First-principles data

- NiRuTeO6 (P-31c): r²SCAN+U V/N 11 Å³ per atom
- SrPt6Al12 (R-3m): r2SCAN 400–700 nm absorption cross section per volume of a sphere in water in the small-particle limit 11 μm²/μm³, 700–1350 nm absorption cross section per volume of a sphere in water in the small-particle limit 3.3 μm²/μm³
- Sc4Cu3Au (Pmmm): r2SCAN g(E_F) 0.64 per eV per atom
- K2ScNpS4 (P2/m): r²SCAN+rVV10 formation enthalpy -2.0 eV atom⁻¹
- La4Pt2O (I4/mmm): r2SCAN reflectance at a wavelength of 450 nm 31 %, reflectance at a wavelength of 550 nm 50 %, reflectance at a wavelength of 633 nm 48 %, reflectance at a wavelength of 650 nm 47 %
- ZrTi2InN (P4/mmm): r2SCAN average atomic basin volume of zirconium from Bader analysis 15.2 Å³, average atomic basin volume of titanium from Bader analysis 12.4 Å³, average atomic basin volume of indium from Bader analysis 27.6 Å³, average atomic basin volume of nitrogen from Bader analysis 12.3 Å³
- Ni2Cu5Ga (Pbam): r2SCAN width of the hyperbolic frequency range 0.00 eV, mean interband ε″ (800–2500 nm) 58
- ScTaRu (I4/mmm): r2SCAN scandium 3d occupation number per atom 1.8, centre of gravity of the occupied Sc 3d states with respect to the Fermi energy -1.75 eV, tantalum 5d occupation number per atom 3.9, centre of gravity of the occupied Ta 5d states with respect to the Fermi energy -2.81 eV, ruthenium 4d occupation number per atom 7.4, centre of gravity of the occupied Ru 4d states with respect to the Fermi energy -2.90 eV
- Na5CuO2(OH)2 (Pnma): r2SCAN V/N 13 Å³ per atom; vs experiment: volume = 13.54 Å³/atom (diffraction)
- Y6MoSb2 (P-62m): r²SCAN+rVV10 J_s 0.034 T, spin polarization at the Fermi level -18 %
- WNi6Ag (P4/mmm): r2SCAN d_NN(Ni–Ni) 2.50 Å, minimum tungsten–nickel bond distance d_min 2.50 Å, minimum nickel–silver bond distance d_min 2.56 Å
- KIrTeO6 (Imma): r²SCAN shifted to the HSE06 gap long-wavelength limit of the optical refractive index n_∞ 2.58, high-frequency dielectric constant ε_∞ 6.66, optical constant n at 589 nm 3.06, long-wavelength Δn 0.877, optical anisotropy Δn (589 nm) 2.191, direct optical absorption onset E_onset at 1 μm⁻¹ 1.60 eV